compound & symmetry & system & method & remark & result & observed \\
\hline
(001)-oriented orthorhombic indium monosulfide surface & - & 3.9 Å thin film & GGA-PBEsol & - & ionization potential (IP) 5.57 eV & - \\
α-tantalum & - & - & GGA-PBEsol & - & lattice constant a 3.281 Å; density 17.01 g/cm³; average nearest-neighbor distance ⟨d_NN⟩ 2.842 Å; Ta–neighbour distance averaged over the 8 closest atoms 2.842 Å & a = 3.3 Å (bcc, 298 K), density = 16.68 g/cm³ (bcc) \\
Co2Ni3Si10 & C2/m & Pt substituting for Ni (site 2 of 2), 1 in 6 & GGA-PBE & - & N(E) within ~0.4 eV of E_F 0.193 states/eV per atom & - \\
(110)-oriented tetragonal CNSc2 surface & No. 123 & 4.6 Å thin film & r²SCAN & - & N(E) within ~0.2 eV of E_F 0.531 states/eV per atom & - \\
hexagonal CdO3Zn2 & No. 186 & neutral V_Zn center (site 1 of 2), vs. pure elements, 48 atoms/cell & r²SCAN & - & formation energy 5.92 eV & - \\
ringwoodite (magnesium orthosilicate) & - & - & HSE & - & theoretical largest eigenvalue gap in the neighborhood of the Fermi level 6.652 eV; theoretical highest occupied to lowest unoccupied eigenvalue gap 6.652 eV & Mg2SiO4 (forsterite, Pnma): band gap = 8.7 eV (300 K, normal-incidence specular reflectance) \\
(001)-oriented eta-AuSn4 surface & No. 68 & 6.5 Å thin film & GGA-PBEsol & doubtful & N(E) within ~0.2 eV of E_F 0.556 states/eV per atom & - \\
(110)-oriented tetragonal HfN3Ti2 surface & No. 139 & 4.4 Å thin film & GGA-PBEsol & - & work function 2.31 eV & - \\
triclinic NbSe3TaTe5 & No. 1 & - & PBE+SOC & - & N(E) within ~0.4 eV of E_F 0.330 states/eV per atom & - \\
Si3C2Ge & I-4m2 & P substituting for Ge, 1 in 5 & GGA-PBEsol & - & energy of substitution -0.66 eV & - \\
cubic molybdenum (Mo) & No. 229 & Ni_Mo center, 1 of 32 replaced & GGA-PBE & - & N(E) within ~0.4 eV of E_F 0.727 states/eV per atom & - \\
In4CN3 & Pm-3m & - & DFT-LDA & - & N(E) within ~0.4 eV of E_F 0.314 states/eV per atom & - \\
InOCl & Pmmn & sheet, 1 layer & PBEsol+D3 & - & theoretical minimum direct band gap 2.857 eV & - \\
(11-20)-oriented trigonal AlGeHSr surface & No. 156 & 8.5 Å thin film & GGA-PBEsol & - & surface energy 0.98 J m⁻² & - \\
(10-10)-oriented wurtzite mercury sulfide surface & - & 10.8 Å thin film & GGA-PBEsol & - & ionization potential (IP) 5.48 eV & HgS (phase not stated): ionisation energy = 5.9 eV (photoelectric threshold) \\
rock-salt zirconium nitride & - & - & GGA-PBE & - & average volume per atom 12.0 Å³/atom & volume = 11.99 Å³/atom (diffraction) \\